Formula  Space group  Case  Method  Remark  Result  experiment
Bi2Ca2Se5  P-3m1  -  HSE06  -  calculated least direct gap 1.44 eV; calculated band gap with spin-orbit coupling 0.70 eV  -
scandium carbodiimide  R-3c  magnesium interstitial  r2SCAN  with one Sc atom pushed out of its site, with the framework broken  binding energy of one added Mg atom -0.75 eV  -
Sc3SbS  C2/c  (101) surface  r²SCAN+rVV10  -  work function 3.4 eV  -
PrVO4  I41/amd  -  r²SCAN+rVV10  -  formation energy -3.3 eV per atom  -
Nd3MoO7  P212121  -  HSE06  4f levels left out  calculated band gap 2.0 eV  -
calcium hexafluoroplatinate  R-3  -  r²SCAN0  -  volume 15 Å³ per atom  volume 14.64 Å³/atom (diffraction)
ZnCo2Si  P4/mmm  -  PBEsol  -  bulk modulus 207 GPa  -
Al4InNi5(001) surface  P4/mmm  -  r2SCAN  on (001), next to In  barrier to splitting gaseous H2 in r2SCAN 0.675 eV; energy of H2's fragments side by side in r2SCAN -0.05 eV; transition-state energy for splitting H2 in r2SCAN 0.67 eV  -
CsPI3(001) surface  P21/c  -  r²SCAN+rVV10  -  ionization energy 5.6 eV  -
CaThAs2O8  I-4m2  -  r²SCAN+U, scaled to measurement  -  energy of Mn²⁺'s emission from r2SCAN+U 2.59 eV  -
BiSrO3  P21/c  -  the study of doping limits (r²SCAN, against HSE06's band edges)  -  n-type doping limit below the conduction-band bottom 0.54 eV; p-type doping limit above the valence-band top 0.21 eV  -
CuCeRbTe4  P4/nmm  -  r²SCAN+rVV10  -  largest atomic moment 1.00 μB; magnetisation 0.05 T; size of the spin polarisation at Fermi level 8 %; lead of parallel spins over the best other order 5 meV per magnetic atom  -